Simulation summary

Q: What does r2SCAN meta-GGA give for alpha-NiS?
A: The V/N is 14 Å^3/atom.
Experiment gives it a volume of 13.60 Å³/atom (diffraction).

Q: What does r²SCAN+U give for Ti3MgO6 (space group R-3, #148)?
A: The V/N is 11 Å^3/atom.

Q: What does r²SCAN+rVV10 give for SrRhAs (space group P213) (no spin)?
A: The V/N is 23 Å^3/atom.

Task: estimate the r²SCAN+rVV10 result for WMg3P4 (space group P-1, #2).
Answer: V/N 18 Å^3/atom